Crystal	Functional	Cell volume per atom [Å3/atom]	experiment
wurtzite cadmium telluride	GGA-PBE	36	CdTe (F-43m): volume = 34.01 Å³/atom (diffraction)